Computed values

* GeSi3 (R3), As substituting for Ge (site 2 of 3), 1 in 6: DFT (PBEsol) substitution energy 0.4 eV
* LaIrSi3 (I4mm, No. 107), neutral Si monovacancy (4-fold site), 25-site supercell: DFT (PBE) DOS near EF (about ±0.4 eV) 0.357 states/eV per atom
* α-NiS (P63/mmc), (11-20) surface, 3.4 Å film: DFT (PBEsol) avg. NN distance rNN 2.202 angstrom, separation of the film's two opposite outermost atomic planes 2.061 angstrom, shortest interatomic distance 2.202 angstrom
* Si5GeN8 (Pm): DFT (PBE) lattice parameter a 7.718 angstrom, b 2.955 angstrom, length of lattice vector c 7.741 angstrom
* Bi4S3Te3 (Cm, No. 8): MACE-MPA-0 (machine-learned potential) ΔEf -0.3 eV/atom
* YScInN3 (C2/m, No. 12): DFT (PBEsol) calculated energy gap 1.1 eV
* InTe (I4/mcm), neutral In vacancy (4-fold site), 32-atom cell, In-rich: DFT (r2SCAN) (remark: doubtful: it includes the strain energy of another functional's geometry) ΔEf 1.6 eV
* (001)-oriented CoPdGe2 surface (P2_1, No. 4), 4.9 Å thick film: DFT (PBEsol) E_surf 0.9 J/m²
* L12 TiPd3 (Pm-3m), (111) surface, 4.5 Å film: DFT (PBE) electron work function 4.8 eV
* (0001)-oriented 4H-Cu surface, 6.2 Å thick film: LDA (VWN) (remark: doubtful) DOS near EF (about ±0.2 eV) 0.349 states/eV per atom
* GdNi5 (P6/mmm): DFT (r2SCAN) (remark: doubtful: it includes the strain energy of another functional's geometry) ΔEf -0.3 eV/atom [observed: formation enthalpy = -165 kJ/mol (powder, direct synthesis calorimetry)]
* ScRh3B (Pm-3m), Ti substituting for Sc, 12.5% Ti: DFT (PBE) lattice parameter a 4.113 angstrom, average distance from the impurity site to the 12 nearest atoms 2.846 angstrom, relative change in mean atomic volume -0.482 %
* α-GeSe (Pnma, No. 62), sheet, 1L: rev-vdW-DF2 IP 4.7 eV [observed: GeSe (orthorhombic (GeS-type, Pnma)): ionisation energy = 5.47 eV (photoemission)]
* (010)-oriented AgCuS surface (Pnma, No. 62), 5.9 Å thick film: DFT (PBEsol) E_surf 0.4 J/m²
* TaFe (Pm-3m, No. 221): DFT-LDA Voigt-Reuss-Hill Poisson ratio ν_VRH 0.378, longitudinal sound speed in the polycrystalline material 4.957 km/s, shear sound speed (polycrystalline) 2.194 km/s, elastic-constant Debye temperature TD 310.0 K
* (11-20)-oriented Cd2SSe surface (P3m1, No. 156), 6.4 Å thick film: DFT-LDA (remark: doubtful: it includes the strain energy of another functional's geometry) E_surf 0.5 J/m²